Q: What does DFT (PBEsol) give for In2Al4As3Sb3 [P3m1]?
A: The elastic modulus C44 is 25.30 GPa, the Hill-averaged Poisson ratio is 0.286, the empirically estimated Vickers hardness is 4.244 GPa, the longitudinal sound velocity v_l (polycrystalline) is 4.491 km s⁻¹, the v_t (polycrystal) is 2.459 km s⁻¹ and the Debye temperature Θ_D from the average sound velocity is 270.1 K.

Q: What does DFT-LDA give for tantalum diselenide [R3m] (P = 6 GPa)?
A: The average volume per atom is 19 Å³/atom.
When TaSe2 (P63/mmc) at ambient pressure is measured, the volume is 21.58 Å³/atom (diffraction).

Q: What does PBEsol+SOC give for AsSeTa [P4/nmm] (keeping the UAsSe lattice)?
A: The electronic density of states near the Fermi level (within about 0.2 eV) is 0.744 states/eV per atom.

Q: What does LAK give for Cl₅NbRb₂Se [I4mm] (remark: doubtful: it includes the strain energy of another functional's geometry)?
A: The formation energy is -1.8 eV per atom.